Calculated properties

Lu3O4 in C2/m, no. 12
functional: r2SCAN+rVV10
magnetic moment: 0.0 μB/atom

C15 HoIr2
functional: r2SCAN
density ρ: 17.26 g/cm3
decomposition energy (negative if stable): -143 meV atom⁻¹
electronic DOS g(EF): 0.52 per eV per atom

Mg5CBi2 in Pnma, no. 62
functional: r2SCAN+rVV10
ΔEf: -0.1 eV/atom

magnesium metasilicate (MgSiO3) in P6_3/mmc, no. 194
functional: DD-r2SCANH
theoretical energy band gap: 6.8 eV
measured: MgSiO3 (enstatite, Pbca): band gap = 8.8 eV (300 K, normal-incidence specular reflectance)

Ca2Sn in P63/mmc
functional: r2SCAN
magnetic moment: 0.0 μB/atom

allabogdanite (diiron phosphide) in Pnma, no. 62
functional: r2SCAN
maximum atomic magnetic moment μ_max: 2.72 μB
saturation magnetization: 1.07 T
modulus of the electron spin polarization P(EF): 50 %
lowest energy among non-FM spin configurations, referenced to FM: 125 meV per magnetic atom
measured: Fe2P (P-62m): ordered moment = 1.7 μB (single crystal, for Fe, 77 K, polarized neutron diffraction at liquid-nitrogen temperature); Fe2P (hexagonal, P-62m): saturation moment per atom = 0.98 μB

Zn4O2NF in I-4
functional: r2SCAN
cell volume per atom: 12 Å³ per atom

Mn2Si3O8 in P-1, no. 2
functional: r2SCAN
bulk modulus B: 72 GPa

CaAgCuCl4 in P4/mmm
functional: r2SCAN
ΔEf: -1.3 eV/atom

BaFe4As4 in P4/mmm, no. 123
functional: PBEsol
cell volume per atom: 18 Å³ per atom

NbVS3 in P-1, no. 2
functional: r2SCAN+rVV10
ΔEf: -1.3 eV/atom

MgPtMoO6 in P-1, no. 2
functional: r2SCAN
magnetic moment: 0.0 μB/atom